First-principles data

Formula & Symmetry & System & Method & Remark & Result & lab value \\
\hline
MgCu2SnSe4 & I-4 & - & HSE06 & - & calculated minimum direct energy gap 0.982 eV & - \\
CdZn5S4Se2 & P3m1 & shear strain of +6.75% between the [0001] and [11-20] directions & r2SCAN+D3(BJ) & - & calculated minimum direct energy gap 1.865 eV & - \\
NbCo4Ga & F-43m & - & PBEsol & without LO-TO splitting & highest phonon wavenumber at q = 0 (without LO–TO splitting) 413 1/cm & - \\
CsMgInBr2Cl4 & C2 & - & r2SCAN & - & density 3.108 g/cm3; mean distance to the closest neighbouring atom 2.645 Å; length of lattice vector a 6.785 Å; unit cell dimension b 11.33 Å; unit-cell parameter c 7.999 Å; angle β between the conventional lattice vectors a and c 94.33 deg & - \\
HfZrCS & R3m & - & PBEsol & - & mean atomic volume 14.7 Å³ per atom & - \\
In2Ga3BAs6 & Pmm2 & - & PBEsol & - & lowest zone-centre optic mode frequency (negative when imaginary) 37.02 1/cm; average lattice thermal conductivity at room temperature 8.618 W/m-K; mean phonon thermal conductivity κph at room temperature, excluding phonon-isotope scattering 8.689 W/m-K & - \\
BaSr3AsBiO & I4mm & - & r2SCAN & - & electron effective mass 0.25 mₑ & - \\
GeSi5 & Imm2 & +3% uniaxial strain parallel to [001] & r2SCAN & - & strain energy 7.591 meV/atom; uniaxial tensile stress (negative in compression) 4.058 GPa & - \\
Co2AuSi2 & P4/mbm & - & MACE-MPA-0 (machine-learned potential) & without LO-TO splitting & highest phonon wavenumber at q = 0 (without LO–TO splitting) 324 1/cm & - \\
LaRu2SiAs & I4mm & at 2 GPa & r2SCAN & - & lowest zone-centre optic mode frequency (negative when imaginary) 119.5 1/cm & - \\
TiSe & P63/mmc & +0.5% uniaxial strain parallel to [0001] & PBEsol & - & mean atomic volume 16.5 Å³ per atom & unstrained TiSe (P63/mmc): volume 17.06 Å³/atom (diffraction) \\
Ga2AlAsSb2 & I-4m2 & -2% uniaxial strain parallel to [110] & r2SCAN & without LO-TO splitting & highest phonon wavenumber at q = 0 (without LO–TO splitting) 278 1/cm & - \\
MgTaCu2 & Fm-3m & - & PET-OMAD-S (machine-learned potential) & - & formation energy from the elements 0.10 eV atom⁻¹ & - \\
ZrB & Cmcm & - & LDA & - & near-Fermi-level density of states (DOS, window half-width ≈ 0.4 eV) 0.666 states/eV per atom & - \\
CsAgSnCl6 & P312 & shear strain of +6.75% between the [11-20] and [1-100] directions & r2SCAN & - & strain energy 2.024 meV/atom; shear stress component 0.280 GPa & - \\
MgCN2 & R-3m & - & vdW-DF & - & formation energy from the elements -0.87 eV atom⁻¹ & formation enthalpy -60.3 kcal/mol (298 K) \\